Calculated properties

Crystal	Space group	Case	Method	Computed band gap [eV]	observed
hafnium oxide	C2/m	using the TiO$_2$ cell parameters	r2SCAN	5.31	unstrained HfO2 (P21/c): band gap 5.9 eV